Simulation summary

BEEF-vdW run on Pb2Sn2ZnS5 (No. 160) (remark: doubtful: it includes the strain energy of another functional's geometry) finished: enthalpy of formation = -0.5 eV atom⁻¹
HSE run on TiNb6Pb (No. 38) (remark: doubtful: it includes the strain energy of another functional's geometry) finished: enthalpy of formation = 0.0 eV atom⁻¹
GGA-PBEsol run on TaMoN (No. 129) finished: C33 = 563.7 GPa, C44 = 148.5 GPa, ν_VRH = 0.264, polycrystalline longitudinal elastic wave velocity vl = 6.586 km/s, aggregate shear-wave velocity VS = 3.731 km/s, elastic-constant Debye temperature TD = 537.0 K
r²SCAN run on In2Al2NAs3 (Amm2) finished: longest As–neighbour distance in the first coordination sphere = 2.670 angstrom
r2SCAN+rVV10 run on MgCd2SnO4 (Imm2) finished: enthalpy of formation = -1.4 eV atom⁻¹
WC run on YbAg2P2 (No. 164) finished: DOS within ~0.2 eV of EF = 0.900 states/eV per atom
GGA-PBEsol run on hexagonal Mn3Ge (P63/mmc), +1.5% uniaxial strain along [0001] finished: V/N = 12 Å3/atom
BEEF-vdW run on BaCaIn2Bi4 (Imma) (remark: doubtful: it includes the strain energy of another functional's geometry) finished: enthalpy of formation = -0.4 eV atom⁻¹
mBJ run on Sn3GeTe4 (No. 13), -1.5% strain applied along the [001] axis finished: median optical excitation energy = 1.629 eV
r²SCAN run on Zr2PtNiSi4 (Cmc21), Cmc21 order with 50% unlike pairs finished: enthalpy of formation = -0.5 eV atom⁻¹
GLLB-SC run on Ta2MoO8 (Cmm2), at 5 GPa (remark: doubtful) finished: me* = 0.73 m0
GGA-PBEsol run on Cd4ZnSe3STe (C2), C2 order with 50% unlike pairs (remark: doubtful: it relaxed to a cell whose proportions differ from the given one's by over 8%) finished: directionally averaged hole effective mass (harmonic mean) = 0.161 m0, total energy with respect to the Imm2 configuration with 40% unlike-atom pairs = -0.198 meV atom⁻¹
MGGAC run on CuAlS2 (No. 1) finished: theoretical electronic band gap = 1.5 eV; vs experiment: CuAlS2 (I-42d): band gap = 3.49 eV (300 K, optical)
GGA-PBEsol run on Sr2Cu2MgO2Se2 (I4/mmm), at 4 GPa finished: V/N = 16 Å3/atom
HSE run on FeAgO4 (I-4) (remark: doubtful) finished: theoretical electronic band gap = 0.6 eV
r²SCAN run on Cs2Rb2TeSe (Aem2) finished: total-energy difference E − E(ordered Imma) = -0.200 meV atom⁻¹
GGA-PBEsol run on Ti2CrIr2NiIn2 (No. 115) finished: C44 = 95.33 GPa, ν_VRH = 0.359, polycrystalline longitudinal elastic wave velocity vl = 4.855 km/s, aggregate shear-wave velocity VS = 2.276 km/s, elastic-constant Debye temperature TD = 309.7 K
BLYP run on Hf4BC3 (Pm-3m), +2.4% uniaxial strain along [111], other dimensions held finished: theoretical electronic band gap = 0.0 eV
PET-OMat-S (machine-learned potential) run on ScZn3AlO6 (No. 160) finished: V/N = 12 Å3/atom
SevenNet-0 (machine-learned potential) run on RuCo2GeSi2 (No. 38), +1% strain applied along the [001] axis finished: V/N = 12 Å3/atom
r²SCAN run on Ag2AlGaS4 (No. 82) finished: me* = 0.22 m0
GGA-PBEsol run on MgCdC2O6 (R-3), on the lattice of MgFeC2O6 finished: Hill shear modulus = 59.45 GPa, E_Hill = 159.7 GPa, C11 = 322.2 GPa, C12 = 149.1 GPa, C13 = 129.4 GPa
LDA run on Zn2Sc2S2Se3 (No. 164) finished: directionally averaged hole effective mass (harmonic mean) = 1.048 m0
r2SCAN+rVV10 run on LiZrCoPb (No. 129) finished: theoretical electronic band gap = 0.0 eV
GW (G0W0@r2SCAN) run on AgGaSO (P1), P1 order with 55% unlike pairs (remark: doubtful: a label or description may not fit the structure that was computed) finished: median optical excitation energy = 7.424 eV
r²SCAN run on VS (No. 62) finished: enthalpy of formation = -1.0 eV atom⁻¹; vs experiment: VS (phase not stated): formation enthalpy = -188 kJ/mol (298 K)
vdW-DF run on CuGaSnSe4 (No. 82) finished: me* = 0.13 m0
r²SCAN run on InAl4BP6 (No. 8) finished: median optical excitation energy = 5.120 eV
HSE06+D3 run on InGa7Te2Se6 (No. 156) finished: lattice parameter a = 3.868 angstrom, c-axis lattice parameter = 33.54 angstrom, mass density = 5.091 g cm⁻³, average nearest-neighbour interatomic distance = 2.507 angstrom, shortest Ga–neighbor distance in the first coordination shell = 2.444 angstrom, longest Ga–neighbour distance in the first coordination sphere = 2.611 angstrom
GGA-PBEsol run on Ruddlesden-Popper Ba2SnO4 (I4/mmm), -1% uniaxial strain along [110] finished: me* = 0.38 m0
r²SCAN run on CoSn4 (No. 68) finished: enthalpy of formation = 0.1 eV atom⁻¹
vdW-DF-cx run on B2 TiIr finished: DOS within ~0.2 eV of EF = 1.542 states/eV per atom, mean Fermi speed = 3.453 10⁵ m/s